{"formula": "beta-MgMoO₄", "xc": "r2SCAN0", "calculated VBM–CBM gap [eV]": 6.46, "lab value": "optical gap 4.97 eV (the energy at which the edge's Urbach tails converge, from 100 to 500 K, by optical absorption, on a single crystal)"}
{"formula": "Cs2S2O6", "sg": "P63mc", "xc": "r²SCAN", "ρ [g cm⁻³]": 3.47, "energy relative to the most stable decomposition products [meV atom⁻¹]": 18, "E_coh per atom [eV per atom]": 4.22, "lab value": "Cs2S2O6 (hexagonal K1_2, P6322): density 3.49 g/cm³"}
{"formula": "O3-NaScO₂", "case": "temperature: 300, grain: 20, mass of: Na, mass: 6.9", "xc": "Boltzmann equation in r2SCAN, with Na's mass set to 6.9", "orientation-averaged phonon thermal conductivity at 300 K from the Boltzmann transport equation using r²SCAN and a modified mass for one element [W/(m·K)]": 17.97, "r2SCAN Boltzmann-transport lattice thermal conductivity κl along the best-conducting direction at 300 K after mass substitution on one element [W/(m·K)]": 23.04, "minimum over directions of the lattice thermal conductivity κl at 300 K from r2SCAN Boltzmann transport with mass substitution on one element [W/(m·K)]": 7.83, "lattice thermal conductivity anisotropy κ_max/κ_min at 300 K with one element's mass changed (BTE, r2SCAN)": 2.94, "orientationally averaged lattice thermal conductivity κl at 300 K with monoisotopic elements and mass substitution on one species (Peierls–Boltzmann equation, r2SCAN) [W/(m·K)]": 17.99, "mean relative phonon linewidth at 300 K (BTE, r2SCAN, one element's mass changed) [%]": 1.30}
{"formula": "chalcopyrite CuAlSe₂", "xc": "r2SCAN+rVV10, quasi-harmonic to first order", "αc (300 K, r²SCAN) [×10⁻⁶ K⁻¹]": 4.8}
{"formula": "CaNi2Al", "sg": "P63/mmc", "xc": "r²SCAN", "fraction of the positive contribution to thermal expansion canceled by modes with negative Grüneisen parameters at 300 K (r2SCAN) [%]": 1, "r2SCAN full-QHA average linear CTE at 300 K [×10⁻⁶ K⁻¹]": 12.0}
{"formula": "C14 HfFe₂", "sg": "P6₃/mmc", "xc": "r²SCAN", "shear modulus μ [GPa]": 92, "modulus of elasticity in tension [GPa]": 229}
{"formula": "Sc7In3N2", "sg": "I4/mmm", "case": "temperature: 300", "xc": "HSE06", "fractional four-phonon scattering rate Γ4/Γ_tot of heat-carrying phonons at 300 K from the HSE06 Boltzmann transport equation (BTE) [%]": 5.1, "cutoff MFP giving half of the total lattice thermal conductivity at 300 K by the BTE with the HSE06 hybrid functional [nm]": 60.8}
{"formula": "tetragonal Mg₂CdZnSe₄", "sg": "I4̄2m", "xc": "perturbation theory (r2SCAN)", "clamped-ion permittivity ε∞ used for AMSET transport calculations": 5.2}
{"formula": "Ga2Te3", "sg": "Cc", "xc": "r2SCAN with independent particles and HSE06's gap, at long wavelengths", "long-wavelength birefringence in the independent-particle approximation": 0.089, "long-wavelength refractive index (IPA)": 3.09}
{"formula": "hexagonal Mg₁₄SnBi", "sg": "P6̄m2", "xc": "Meep, on r2SCAN", "wire-grid PER at 193 nm [dB]": -1.7, "optical transmission through the wire-grid polarizer (WGP) at 193 nm [%]": 30}
{"formula": "rhombohedral LiSbO₃", "sg": "R3̄", "xc": "r²SCAN", "r2SCAN phonon thermal conductivity in the a direction at 300 K from Boltzmann transport theory [W/(m·K)]": 12.43, "lattice thermal conductivity along the b axis at 300 K (BTE, r2SCAN) [W/(m·K)]": 12.43, "κL,c(300 K) from DFT (r2SCAN) + phonon BTE [W/(m·K)]": 3.43, "phonon mean free path at 50% cumulative lattice thermal conductivity at 300 K (BTE, r2SCAN) [nm]": 32.3, "average lattice thermal conductivity κL at 300 K without isotope scattering (Boltzmann transport equation, r2SCAN) [W/(m·K)]": 9.47, "proportion of heat-carrying phonon scattering due to four-phonon interactions in an r2SCAN BTE calculation at 300 K [%]": 10.5}
{"formula": "monoclinic AgZnInTe₃", "sg": "Cm", "xc": "r2SCAN+rVV10", "enthalpy of formation [eV per atom]": -0.38}